Computed values

| Crystal | Symmetry | System | Theory | Computed band gap [eV] | experiment |
|---|---|---|---|---|---|
| magnesium indium chloride MgIn2Cl4 | C2/m | - | HSE | 2.97 | - |
| Cd5S4Se | Cm | +1.5% strain applied along the [010] axis | HSE | 1.92 | - |
| B20 PtAl | P213 | +0.75% shear strain between [110] and [001] | optB88-vdW | 0.00 | unstrained PtAl (P213): band gap = 0 eV (a metal, no gap) |
| ScGaAl2N4 | Cmmm | at 4 GPa | LDA | 2.01 | - |
| gallium aluminum bismuth antimonide Ga3Al2Bi3Sb2 | C2 | - | sX-LDA | 0.00 | - |
| magnesium selenide MgSe2 | Pnnm | lattice parameters set to MgTe2 values | HSE | 1.49 | - |
| Ag2ZnO2 | Ibam | - | LAK | 0.78 | - |
| Ta2CuRuNi2Ga2 | C222 | - | SG4 | 0.00 | - |